| Crystal | Symmetry | Case | measured | Functional | Average volume per atom [Å3/atom] |
|---|---|---|---|---|---|
| NaLi2As | P63/mmc | - | - | r2SCAN | 17 |
| Na3VO4 | Pmn21 | - | - | r2SCAN | 15 |
| SrPtP | P63/mmc | - | - | r2SCAN | 22 |
| MoSi2-type TaNi2 | - | - | volume 13.11 Å³/atom (diffraction) | PBE | 13 |
| TlAlO2 | I-42d | - | TlAlO2 (R-3m): volume 14.90 Å³/atom (diffraction) | HSE06 | 15 |
| Al | Fm-3m | - | volume 16.41 Å³/atom (diffraction) | PBE | 16 |
| RbSiN2H | Cmce | - | - | r2SCAN+rVV10 | 13 |
| LuZr3 | Pm-3m | - | - | PBE | 24 |
| CuHg4Te5 | Imm2 | spin-unpolarized | - | PBE | 34 |
| CsReRuP2 | I-4m2 | - | - | PBE | 24 |
| La2PtGe | P4/mmm | - | - | r2SCAN | 25 |
| Gd2Ni | R-3m | - | - | r2SCAN | 27 |